Simulation summary

We ran PET-OMat-S (machine-learned potential) on the (10-10) CoAl surface (P63/mmc) (7.0 Å film) (remark: doubtful: the cells may differ in a second way, such as a distortion that only some of them made, so their differences needn't come from the stated change) and found that its surface energy is 1.15 J/m².
When the (11-20) surface of InAlAs2 (P3m1) (4.1 Å film) is calculated with DFT-LDA, the ionization potential is 5.61 eV.
When Pd4Ni2Sn3 (Amm2) is calculated with MACE-MPA-0 (machine-learned potential), the shear modulus (Hill average) is 36.33 GPa, the Young's modulus (Hill average) is 99.94 GPa, the highest zone-centre vibration of the computed cell is 206.7 cm⁻¹, the Poisson's ratio (Hill average) is 0.376, the longitudinal speed of sound in a polycrystal is 4.241 km/s and the transverse speed of sound in a polycrystal is 1.893 km/s.
We ran r²SCAN on the (100) ordered InP0.8As0.2 surface (Imm2) (4.2 Å film) and found that its electron affinity is 3.51 eV.
We ran r²SCAN on the (110) AgY surface (Pm-3m) (12.7 Å film) and found that its surface energy is 1.08 J/m².
We ran GGA-PBEsol on the (11-20) ordered TaAs0.5P0.5 surface (P-6m2) (10.0 Å film) and found that its density of states within about 0.2 eV of the Fermi level is 0.555 states/eV per atom.
When a neutral Mg vacancy in MgZn3Te4 (P-43m) (32-atom cell, from the pure elements) is calculated with GGA-PBE, the defect formation energy is 3.06 eV.
We ran SevenNet-0 (machine-learned potential) on MgGeO3 (C2/m) and found that its energy of formation is -2.18 eV per atom. Experimentally, MgGeO3 (phase not stated) has a formation enthalpy of -1208.3 kJ/mol (298 K).
When an atomically thin sheet of 1T-TiSSe (1 layer) is calculated with DFT-LDA, the cleavage energy is 0.30 J/m².
We ran rVV10 on Na3Y3Se2S4 (P-1) (remark: doubtful: it includes the strain energy of another functional's geometry) and found that its energy of mixing from NaYS2 and NaYSe2 in the R-3m structure is 5.517 meV/atom.
We ran GGA-PBEsol on Ga substituting for Ge in GeSi2N4 (P21/m) (1 in 4) and found that its lattice constant a is 7.751 Å, its lattice constant b is 2.966 Å, its lattice constant c is 7.824 Å, its mean distance from the doped site to its 4 nearest neighbours is 1.877 Å and its change in volume per atom is 0.847 %.
We ran GGA-PBEsol on ordered Hf0.5Zr0.5 (P-6m2) (under -3% of biaxial strain in the (0001) plane) and found that its density of states within about 0.4 eV of the Fermi level is 1.133 states/eV per atom.
We ran r²SCAN on the (100) ordered SnS0.5Se0.5 surface (Pmn21) (8.2 Å film) and found that its ionization potential is 5.27 eV.
When a neutral Ga monovacancy (site 3 of 3) in ordered Ga1.5Al0.5O3 (Cm) (30-atom cell) is calculated with HSE06+D3(BJ)-ATM, the computed widest gap near the Fermi level is 2.430 eV, the computed gap between filled and empty levels is 1.321 eV, the net spin moment of the cell is 3 μB and the largest spin moment on one atom is 0.770 μB. In experiments on Ga1.5Al0.5O3 (alloy, monoclinic beta, C2/m), the band gap is 5.15 eV (film, XPS energy loss onset).
We ran GGA-PBE on a neutral K monovacancy (15-fold site) in K5Te3 (I4/m) (32-atom cell) and found that its mean outward shift of the defect site's first shell of neighbours is -0.050 Å and its largest shift of a host atom is 0.391 Å.
When an atomically thin sheet of Ta3SeS5 is calculated with GGA-PBEsol, the density of states within about 0.4 eV of the Fermi level is 0.433 states/eV per atom.
We ran GGA-PBE on the (10-10) YAl2N3 surface (P-3m1) (10.8 Å film) and found that its surface energy is 2.37 J/m².
When the (11-20) surface of TaNbN (P3m1) (7.7 Å film) is calculated with GGA-PBEsol, the work function is 3.69 eV.
When the (001) surface of orthorhombic NiGe (Pnma) (11.5 Å film) is calculated with GGA-PBEsol, the surface energy is 1.69 J/m².
When an atomically thin sheet of CrBr3 (R-3) (2 layers) is calculated with DFT-LDA, the ionization potential is 6.21 eV.
When the (11-20) PbZnS2 surface (R3m) (7.8 Å film) is calculated with HSE06@PBE, the computed smallest direct gap is 2.733 eV.
When the (110) zincblende MgO surface (9.6 Å film) is calculated with r²SCAN+rVV10 (remark: doubtful: it includes the strain energy of another functional's geometry), the surface energy is 1.71 J/m². Experimentally, MgO (Fm-3m) has a mean surface energy of 1.04 J/m² (powder, heat of solution).
When PtOSe (P3m1) is calculated with rVV10, the volume is 15.8 Å³ per atom.
When the (10-10) TiMoN2 surface (P-3m1) (7.4 Å film) is calculated with PET-OMAD-S (machine-learned potential), the surface energy is 2.00 J/m².